{"compound": "rock-salt NaCl", "space_group": "No. 225", "method": "SevenNet-0 (machine-learned potential)", "remark": "without LO-TO splitting", "highest optical phonon frequency at Γ [cm^-1]": 149, "experiment": "NaCl (Fm-3m): highest zone-centre phonon = 164 cm⁻¹ (film, far-infrared transmission)"}
{"compound": "WTi2VO8", "space_group": "No. 12", "method": "PET-OMat-S (machine-learned potential)", "remark": "without LO-TO splitting", "highest optical phonon frequency at Γ [cm^-1]": 765}
{"compound": "MgSnN2", "space_group": "P3m1", "method": "PET-MAD-S 1.6 (machine-learned potential)", "remark": "without LO-TO splitting", "highest optical phonon frequency at Γ [cm^-1]": 685}
{"compound": "Ag2SnF6", "space_group": "No. 162", "method": "SevenNet-0 (machine-learned potential)", "remark": "without LO-TO splitting", "highest optical phonon frequency at Γ [cm^-1]": 492}
{"compound": "SrHfI2", "space_group": "No. 164", "method": "SevenNet-l3i5 (machine-learned potential)", "remark": "without LO-TO splitting", "highest optical phonon frequency at Γ [cm^-1]": 144}
{"compound": "ordered CdCuS1.5Se0.5", "space_group": "No. 8", "method": "SevenNet-l3i5 (machine-learned potential)", "remark": "without LO-TO splitting", "highest optical phonon frequency at Γ [cm^-1]": 288}
{"compound": "rock-salt TiN", "space_group": "Fm-3m", "system": "-0.75% uniaxial strain along [110]", "method": "MEAM (force field)", "remark": "without LO-TO splitting", "highest optical phonon frequency at Γ [cm^-1]": 482}
{"compound": "In3AlGa2N6", "space_group": "No. 157", "method": "GFN1-xTB (tight binding)", "remark": "without LO-TO splitting", "highest optical phonon frequency at Γ [cm^-1]": 494}
{"compound": "W3TaSi8", "space_group": "Immm", "method": "PET-OMat-S (machine-learned potential)", "remark": "without LO-TO splitting", "highest optical phonon frequency at Γ [cm^-1]": 411}
{"compound": "ordered Mg0.5Zn0.5O", "space_group": "No. 164", "method": "PET-MAD-S 1.6 (machine-learned potential)", "remark": "without LO-TO splitting", "highest optical phonon frequency at Γ [cm^-1]": 670}
{"compound": "Pb3S2Se", "space_group": "No. 164", "method": "DFT (PBEsol)", "remark": "without LO-TO splitting", "highest optical phonon frequency at Γ [cm^-1]": 228}
{"compound": "CdTiPAs", "space_group": "No. 160", "system": "(0001)-plane biaxial strain: -2%", "method": "DFT (PBEsol)", "remark": "without LO-TO splitting", "highest optical phonon frequency at Γ [cm^-1]": 437}
{"compound": "hexagonal niobium diboride", "method": "PET-OMAD-S (machine-learned potential)", "remark": "without LO-TO splitting", "highest optical phonon frequency at Γ [cm^-1]": 764}
{"compound": "ordered In0.5Al0.5P0.5Sb0.5", "space_group": "No. 156", "method": "DFT (PBEsol)", "remark": "without LO-TO splitting", "highest optical phonon frequency at Γ [cm^-1]": 402}
{"compound": "W2MoO9", "space_group": "Cmmm", "method": "vdW-DF-cx", "remark": "without LO-TO splitting", "highest optical phonon frequency at Γ [cm^-1]": 967}
{"compound": "NaCl-type indium(III) arsenide", "method": "r2SCAN meta-GGA", "remark": "without LO-TO splitting", "highest optical phonon frequency at Γ [cm^-1]": 112, "experiment": "InAs (zincblende, F-43m): highest zone-centre phonon = 217.4 cm⁻¹ (300 K, polarized micro-Raman)"}
{"compound": "ordered Cd0.5Hg0.5Te", "space_group": "No. 156", "system": "(0001)-plane biaxial strain: +1.5%", "method": "Stillinger-Weber (force field)", "remark": "without LO-TO splitting", "highest optical phonon frequency at Γ [cm^-1]": 195}
{"compound": "AlB2-type yttrium diboride", "system": "uniaxial [1-100] strain of -0.75%", "method": "DFT (PBEsol)", "remark": "without LO-TO splitting", "highest optical phonon frequency at Γ [cm^-1]": 629}
{"compound": "B1 lanthanum monoarsenide", "method": "DFT (PBE)", "remark": "without LO-TO splitting", "highest optical phonon frequency at Γ [cm^-1]": 129}
{"compound": "ordered Ga0.5Al0.5P", "space_group": "No. 156", "system": "uniaxial [11-20] strain of -1%", "method": "DFT (PBEsol)", "remark": "without LO-TO splitting", "highest optical phonon frequency at Γ [cm^-1]": 439}
{"compound": "Na3AuO", "space_group": "No. 221", "method": "SevenNet-0 (machine-learned potential)", "remark": "without LO-TO splitting", "highest optical phonon frequency at Γ [cm^-1]": 329}
{"compound": "gallium(III) arsenide (GaAs)", "space_group": "No. 194", "method": "r2SCAN meta-GGA", "remark": "without LO-TO splitting", "highest optical phonon frequency at Γ [cm^-1]": 161, "experiment": "GaAs (F-43m): highest zone-centre phonon = 269 cm⁻¹ (far-infrared ellipsometry)"}
{"compound": "ordered Si0.625Ge0.375", "space_group": "No. 215", "system": "uniaxial [110] strain of -1.5%", "method": "DFT (PBEsol)", "remark": "without LO-TO splitting", "highest optical phonon frequency at Γ [cm^-1]": 473}
{"compound": "Bi2Cd", "space_group": "No. 139", "method": "r2SCAN+rVV10", "remark": "without LO-TO splitting", "highest optical phonon frequency at Γ [cm^-1]": 98}